Simulation summary

| Formula | Space group | Theory | Result | experiment |
|---|---|---|---|---|
| 1T-S2Zr | - | HSE06+D3 | cell length a 3.623 Å; lattice parameter c 5.642 Å | a = 3.69, c = 5.86 Å (CdI2 type (C6)) |
| cubic CaZrO3 | Pm-3m | r²SCAN+rVV10 | cell length a 4.103 Å | a = 4.02 Å (diffraction) |